When SrCaZrPbO6 (#146) (+1.6% uniaxial strain along [1-100]) is calculated with HSEsol+SOC, the theoretical energy band gap is 3.80 eV.
When AuVS2 (R-3m) is calculated with HSE06, the theoretical energy band gap is 0.00 eV.
We ran r²SCAN+SOC on khatyrkite (Al2Cu) and found that its theoretical energy band gap is 0.00 eV. When it is measured, the band gap is 0 eV (Al2Cu type, a metal, no gap).
We ran B3PW91 on PbSiN2 (#122) and found that its theoretical energy band gap is 1.36 eV.
We ran HSE06 on RbAlBr6 (#1) and found that its theoretical energy band gap is 3.62 eV.
We ran HSE06 on KAuS (#63) (remark: doubtful: it relaxed to a cell whose proportions differ from the given one's by over 8%) and found that its theoretical energy band gap is 3.11 eV.
When CdY2Ag (P4/mmm) (on the lattice of MgY2Ag) is calculated with HSE06, the theoretical energy band gap is 0.00 eV.
When HfTiCu (#107) (-1.5% uniaxial strain along [100]) is calculated with HSE06, the theoretical energy band gap is 0.00 eV.
When Ag2PbO2 (#15) (-1.2% biaxial strain in the (010) plane) is calculated with r²SCAN+rVV10, the theoretical energy band gap is 1.38 eV.
When K2Li2ThO4 (#12) (-2.25% biaxial strain in the (001) plane) is calculated with HSE06, the theoretical energy band gap is 4.87 eV.
When chalcopyrite MgGeP2 (-2% biaxial strain in the (100) plane) is calculated with HISS+SOC, the theoretical energy band gap is 2.20 eV. Measurements on unstrained MgGeP2 (sphalerite, F-43m) find a band gap of 2.0 eV.
When TiW4 (#166) (on the lattice of TiTa4) is calculated with HSE06, the theoretical energy band gap is 0.00 eV.
When ordered AlTe0.25Se0.25S0.5 (#160) is calculated with PBEsol+D3(BJ), the theoretical energy band gap is 0.49 eV.
We ran PBE0 on In4GaAs5 (I-4) and found that its theoretical energy band gap is 1.07 eV. Experimentally, Ga0.2In0.8As (alloy, F-43m) has a band gap of 0.51 eV (film, 300 K, direct; epitaxial single crystal on (100) GaAs, n = 1e17-1e18 cm-3, electroreflectance).
When BaMoO4 (Cmcm) is calculated with MN12-SX, the theoretical energy band gap is 5.71 eV. When BaMoO4 (scheelite, I41/a) is measured, the optical gap is 4.3 eV (powder, solid-state synthesis at 900 C, crystallite size 154 nm, UV-Vis absorption).
When monoclinic Cu2GeS3 (#9) (-0.75% biaxial strain in the (001) plane) is calculated with vdW-DF-cx, the theoretical energy band gap is 0.25 eV. Experimentally, unstrained Cu2GeS3 (Cc) has a band gap of 1.65 eV (powder, 295 K, quantum-efficiency edge).
We ran CAM-B3LYP on InGaSSe (P3m1) (+1.5% biaxial strain in the (0001) plane) and found that its theoretical energy band gap is 3.52 eV.
When Cu2HgBr2I2 (P1) is calculated with PBEsol, the theoretical energy band gap is 0.44 eV.
When ordered GaP0.75As0.25 (#156) is calculated with vdW-DF3-opt2, the theoretical energy band gap is 0.95 eV. When GaP0.75As0.25 (alloy, F-43m) is measured, the band gap is 2.12 eV (300 K, indirect, single-crystal epitaxial film, optical measurement).
When MnRh2Al3 (#123) (-1.5% biaxial strain in the (001) plane) is calculated with HSE06, the theoretical energy band gap is 0.00 eV.
We ran optB88-vdW on RbIF6 (#166) and found that its theoretical energy band gap is 3.62 eV.
When KSbF6 (#225) is calculated with HSE06, the theoretical energy band gap is 7.90 eV.
When PbN3Cl (#11) (+1.6% uniaxial strain along [001]) is calculated with HSE06, the theoretical energy band gap is 3.83 eV.
We ran HSE06 on Nb4Mo3Pt (Pmmm) (+3% biaxial strain in the (001) plane) and found that its theoretical energy band gap is 0.00 eV.
We ran HSE06 on ordered Cs0.5K0.5HCl2 (#97) and found that its theoretical energy band gap is 6.53 eV.
We ran DD-PBE0 on rhombohedral AlF3 and found that its theoretical energy band gap is 14.52 eV. Measurements on AlF3 (R-3c) find a band gap of 11.0 eV (approximate value).
When Hf3STe5 (R3) is calculated with r²SCAN+D3(BJ)+SOC, the theoretical energy band gap is 0.00 eV.
We ran TM on WSnS2Te2 (#5) and found that its theoretical energy band gap is 1.36 eV.
We ran HISS on LiSrRhF6 (#149) and found that its theoretical energy band gap is 6.10 eV.
When LiS8 (#2) (at 6 GPa) is calculated with HSE06+D3(BJ), the theoretical energy band gap is 0.00 eV.
When Ag2MnSnS4 (#121) is calculated with r²SCANh, the theoretical energy band gap is 1.62 eV. As measured, Ag2MnSnS4 (monoclinic) has a band gap of 2.0 eV.
When HfS2 (#166) (at 1.5 GPa) is calculated with evGW0@PBEsol, the theoretical energy band gap is 1.75 eV. Measurements on HfS2 (C6) at ambient pressure find a band gap of 1.96 eV (indirect).